Calculated properties

double perovskite strontium aluminum tantalate [Fm-3m], Ba dopant on a Sr site (Ba_Sr), substituted fraction x = 1/8 by HSE06 -> calculated widest band gap in the vicinity of the Fermi level 5.169 eV, calculated electronic gap between occupied and empty levels 5.169 eV
YLuS3 [Cmcm] by GGA-PBEsol -> calculated widest band gap in the vicinity of the Fermi level 0.545 eV, calculated electronic gap between occupied and empty levels 0.545 eV
YLuN2 [P-3m1] by HSE06 -> calculated widest band gap in the vicinity of the Fermi level 0.991 eV, calculated electronic gap between occupied and empty levels 0.991 eV
3R beta-CuCNS [R3m], Mn substituting for Cu, 1 in 8 by DD-RSH-CAM -> calculated widest band gap in the vicinity of the Fermi level 3.121 eV, calculated electronic gap between occupied and empty levels 0.000 eV, total spin moment ms of the cell 4 μ_B, largest atomic spin magnetic moment 4.424 μ_B [experimental value: undoped CuCNS (beta, hexagonal (rhombohedral), R3m): band gap 3.6 eV (powder, UV-visible absorption)]
Rb5NaO2Te [P4/mmm], As dopant on a Te site (As_Te), substituted fraction x = 1/4 by MS0 -> calculated widest band gap in the vicinity of the Fermi level 0.497 eV, calculated electronic gap between occupied and empty levels 0.497 eV
RbGaBr6 [P1], Cl dopant on a Br site (Cl_Br) (site 1 of 6), 5.56% Cl doping by WC -> calculated widest band gap in the vicinity of the Fermi level 2.095 eV, calculated electronic gap between occupied and empty levels 2.095 eV
Zn2SiO4 [I-42d] by r2SCAN+rVV10 -> calculated widest band gap in the vicinity of the Fermi level 3.392 eV, calculated electronic gap between occupied and empty levels 3.392 eV [experimental value: Zn2SiO4 (willemite, R-3): band gap 5.4 eV]
Pb5SnS5Se [Pm], neutral Pb vacancy (site 5 of 5), 24-atom cell by r²SCAN -> calculated widest band gap in the vicinity of the Fermi level 0.572 eV, calculated electronic gap between occupied and empty levels 0.000 eV
Cd2HgZn3S6 [Pm] by rev-vdW-DF2+U -> calculated widest band gap in the vicinity of the Fermi level 0.915 eV, calculated electronic gap between occupied and empty levels 0.915 eV
ordered GeS0.25Se0.75 [Pm] by rVV10 -> calculated widest band gap in the vicinity of the Fermi level 0.946 eV, calculated electronic gap between occupied and empty levels 0.946 eV [experimental value: GeS0.25Se0.75 (alloy, Pnma): band gap 1.27 eV (nanostructure, diffuse reflectance)]
Ca6TiO8 [Fm-3m], neutral native O interstitial (O_i), 30-atom supercell by vdW-DF3-opt2 -> calculated widest band gap in the vicinity of the Fermi level 3.100 eV, calculated electronic gap between occupied and empty levels 3.100 eV
Pb3Se2Te [P-3m1], neutral Pb vacancy (next to 6 Se), 24-atom cell by HSE06 -> calculated widest band gap in the vicinity of the Fermi level 0.900 eV, calculated electronic gap between occupied and empty levels 0.000 eV
Sr4Ti3O10 [I4/mmm] by DSH -> calculated widest band gap in the vicinity of the Fermi level 4.499 eV, calculated electronic gap between occupied and empty levels 4.499 eV [experimental value: Sr4Ti3O10 (I4/mmm): band gap 3.39 eV (film, 49.3 nm, in the basal plane, ellipsometry and reflectivity)]
ordered W0.5Mo0.5S1.25Te0.75 [Pm] by HSE06 -> calculated widest band gap in the vicinity of the Fermi level 0.953 eV, calculated electronic gap between occupied and empty levels 0.953 eV
CaAl2O4 [P21/m], Mn substituting for Ca, 1 in 4 by DD-RSH-CAM -> calculated widest band gap in the vicinity of the Fermi level 8.380 eV, calculated electronic gap between occupied and empty levels 8.380 eV, total spin moment ms of the cell 5 μ_B, largest atomic spin magnetic moment 4.600 μ_B
RbScTl2Cl6 [R3] by GGA-PBEsol -> calculated widest band gap in the vicinity of the Fermi level 3.531 eV, calculated electronic gap between occupied and empty levels 3.531 eV
Y2C3N6 [P-1] by DD-RSH-CAM -> calculated widest band gap in the vicinity of the Fermi level 4.506 eV, calculated electronic gap between occupied and empty levels 4.506 eV
KHS [Pmc21], Se substituting for S (site 2 of 2), 1 in 8 by evGW0@r2SCAN -> calculated widest band gap in the vicinity of the Fermi level 5.967 eV, calculated electronic gap between occupied and empty levels 5.967 eV
Ga3Al4N7 [C2/m], neutral vacancy on the Al sublattice (V_Al) (site 2 of 2), 42-atom supercell by BEEF-vdW -> calculated widest band gap in the vicinity of the Fermi level 2.344 eV, calculated electronic gap between occupied and empty levels 0.000 eV
orthorhombic potassium manganese fluoride [Pnma] by GGA-PBEsol (remark: not the ground state) -> calculated widest band gap in the vicinity of the Fermi level 1.213 eV, calculated electronic gap between occupied and empty levels 1.213 eV
cadmium cyanamide (CdCN2) [R-3m], Se dopant on a Cd site (Se_Cd), substituted fraction x = 1/8 by HSEsol -> calculated widest band gap in the vicinity of the Fermi level 2.981 eV, calculated electronic gap between occupied and empty levels 2.981 eV
In2GaAl3N6 [R3], P substituting for N (site 2 of 4), 1 in 24 by GGA-PBEsol -> calculated widest band gap in the vicinity of the Fermi level 1.147 eV, calculated electronic gap between occupied and empty levels 1.147 eV
GaBNP [Pmc21] by HSE06 -> calculated widest band gap in the vicinity of the Fermi level 1.348 eV, calculated electronic gap between occupied and empty levels 1.348 eV
K2H6SnO6 [R-3], neutral vacancy on the Sn sublattice (V_Sn), 60-atom supercell by GGA-PBEsol -> calculated widest band gap in the vicinity of the Fermi level 2.583 eV, calculated electronic gap between occupied and empty levels 2.583 eV